Simulation summary

At the PET-MAD-S 1.6 (machine-learned potential) level, tetragonal AuZn2 in I4/mmm shows a volume of 15.3 Å³/atom.

At the DFT (r2SCAN) level, anatase TiO2 in I41/amd (+3% biaxial strain in the (100) plane) shows a volume of 11.8 Å³/atom. Experimentally, unstrained TiO2 (I41/amd) has a volume of 11.35 Å³/atom (298 K, diffraction).